Calculated properties

Sr2ZnMoO6 in Fm-3m, +1.5% biaxial strain in the (110) plane | PBEsol | average volume per atom 13 Å^3/atom [measured: unstrained Sr2ZnMoO6 (I4/m): volume = 12.46 Å³/atom (diffraction)]
ScSbCo2O6 in R3, rhombohedral | PBE+U | average volume per atom 11 Å^3/atom
Al3InO6 in Cm, monoclinic, biaxial ε∥ = -1.5%, (100) plane | PBEsol | average volume per atom 10 Å^3/atom
HfMnO3 in R-3, rhombohedral | SevenNet-l3i5 (machine-learned potential) | average volume per atom 12 Å^3/atom
SnTiSi2O8 in Pmmn, orthorhombic | SevenNet-0 (machine-learned potential) | average volume per atom 10 Å^3/atom
HgCdTe2 in P-4m2, tetragonal | PBE | average volume per atom 37 Å^3/atom
NbTaAs2 in Imm2, orthorhombic, biaxial ε∥ = +0.8%, (100) plane | MACE-MPA-0+D3(BJ) (machine-learned potential) | average volume per atom 17 Å^3/atom
zinc blende SiGe in F-43m, cubic, under an applied pressure of 2 GPa | PBEsol+D3(BJ) | average volume per atom 20 Å^3/atom